DFT results

Within PET-MAD-S 1.6 (machine-learned potential), Zn2AuPd4Ti [R-3m] (remark: without LO-TO splitting) is found to have a highest optical phonon frequency at Γ of 221 cm-1.

InSc2N3 [P-3m1] (+2.4% biaxial strain in the (0001) plane) was studied in PBE (remark: without LO-TO splitting), where its highest optical phonon frequency at Γ equals 576 cm-1.

Within r2SCAN, cubic Laves phase Ru2Th (+2% biaxial strain in the (001) plane, other dimensions held) (remark: without LO-TO splitting) is found to have a highest optical phonon frequency at Γ of 212 cm-1.

MgCdZn2O4 [Pm] was studied in MACE-MPA-0 (machine-learned potential) (remark: without LO-TO splitting), where its highest optical phonon frequency at Γ equals 547 cm-1.

BeLiAs [P4/nmm] (+0.75% biaxial strain in the (110) plane) was studied in SevenNet-0 (machine-learned potential) (remark: without LO-TO splitting), where its highest optical phonon frequency at Γ equals 473 cm-1.

GaInN2 [P-4m2] was studied in PBEsol (remark: without LO-TO splitting), where its highest optical phonon frequency at Γ equals 611 cm-1.

Within PBEsol, In5AlP6 [P-4m2] (at 1.5 GPa) (remark: without LO-TO splitting) is found to have a highest optical phonon frequency at Γ of 413 cm-1.

Within LDA, CuPt-ordered InGaP2 [R3m] (-1% biaxial strain in the (0001) plane) (remark: without LO-TO splitting) is found to have a highest optical phonon frequency at Γ of 366 cm-1. When unstrained InGaP2 (alloy, F-43m) is measured, the highest zone-centre phonon is 372 cm⁻¹ (infrared transmission).

Within MEAM (force field), CuCo [Pmm2] (remark: without LO-TO splitting) is found to have a highest optical phonon frequency at Γ of 259 cm-1.

Within PET-OMat-S (machine-learned potential), cubic PbCsBr3 (+3% biaxial strain in the (111) plane) (remark: without LO-TO splitting) is found to have a highest optical phonon frequency at Γ of 68 cm-1.

hcp Zn was studied in PET-OMat-S (machine-learned potential) (remark: doubtful: it relaxed to a cell whose proportions differ from the given one's by over 8%; without LO-TO splitting), where its highest optical phonon frequency at Γ equals 168 cm-1. As measured, it has a highest zone-centre phonon of 4.57 THz (hcp, 80 K, Γ3+ mode).

B6P [R-3m] was studied in PBE (remark: without LO-TO splitting), where its highest optical phonon frequency at Γ equals 1042 cm-1.

YH3O3 [P63] was studied in PBEsol (remark: without LO-TO splitting), where its highest optical phonon frequency at Γ equals 3600 cm-1.

Within PET-OMAD-S (machine-learned potential), ZnSnN2 [R3m] (on the lattice of ZnGeN2) (remark: without LO-TO splitting) is found to have a highest optical phonon frequency at Γ of 734 cm-1.

Within PET-OMAD-S (machine-learned potential), a sheet of GeBiSbTe4 (-2% biaxial strain in its plane) (remark: without LO-TO splitting) is found to have a highest optical phonon frequency at Γ of 184 cm-1.

Mg2AsBr [R3m] (at 8 GPa) was studied in PBE (remark: without LO-TO splitting), where its highest optical phonon frequency at Γ equals 374 cm-1.

Within revPBE, Zn2AgAu [Fm-3m] (remark: without LO-TO splitting) is found to have a highest optical phonon frequency at Γ of 183 cm-1.

Hg2Pb3Te5 [C2/m] was studied in MACE-MPA-0 (machine-learned potential) (remark: without LO-TO splitting), where its highest optical phonon frequency at Γ equals 97 cm-1.

Co3ZrB2 [P6/mmm] (-1% uniaxial strain along [11-20]) was studied in PBEsol (remark: without LO-TO splitting), where its highest optical phonon frequency at Γ equals 676 cm-1.

WHf [Pm-3m] (+1.6% biaxial strain in the (110) plane) was studied in PET-OMAD-S (machine-learned potential) (remark: without LO-TO splitting), where its highest optical phonon frequency at Γ equals 168 cm-1.

CuNaClBr [R3m] was studied in MACE-MPA-0 (machine-learned potential) (remark: without LO-TO splitting), where its highest optical phonon frequency at Γ equals 193 cm-1.

WTaC2 [P4/mmm] was studied in PBEsol (remark: without LO-TO splitting), where its highest optical phonon frequency at Γ equals 624 cm-1.

half-Heusler BiPtY was studied in PET-OMat-S (machine-learned potential) (remark: without LO-TO splitting), where its highest optical phonon frequency at Γ equals 153 cm-1.

A15 OsMo3 (+1.2% biaxial strain in the (001) plane) was studied in PBEsol (remark: without LO-TO splitting), where its highest optical phonon frequency at Γ equals 282 cm-1.

Al2CoRu [P4/mmm] was studied in PBE (remark: without LO-TO splitting), where its highest optical phonon frequency at Γ equals 376 cm-1.

Within LDA, BiNb [I41md] (remark: without LO-TO splitting) is found to have a highest optical phonon frequency at Γ of 214 cm-1.

Ta2Nb3V2C7 [R3m] was studied in PET-OMat-S (machine-learned potential) (remark: without LO-TO splitting), where its highest optical phonon frequency at Γ equals 655 cm-1.

Within SevenNet-l3i5 (machine-learned potential), Sn2Pb3O7 [I4/mmm] (remark: without LO-TO splitting) is found to have a highest optical phonon frequency at Γ of 645 cm-1.

A sheet of NbSe2 was studied in PBE (remark: without LO-TO splitting), where its highest optical phonon frequency at Γ equals 285 cm-1.

ZrHfN2 [P4/mmm] (-1% uniaxial strain along [100]) was studied in SevenNet-0 (machine-learned potential) (remark: without LO-TO splitting), where its highest optical phonon frequency at Γ equals 378 cm-1.

Cd2SeTe [P-4m2] was studied in Stillinger-Weber (force field) (remark: without LO-TO splitting), where its highest optical phonon frequency at Γ equals 242 cm-1.

Within PBE, GaAlP2 [P-4m2] (+1.5% uniaxial strain along [100], other dimensions held) (remark: without LO-TO splitting) is found to have a highest optical phonon frequency at Γ of 419 cm-1.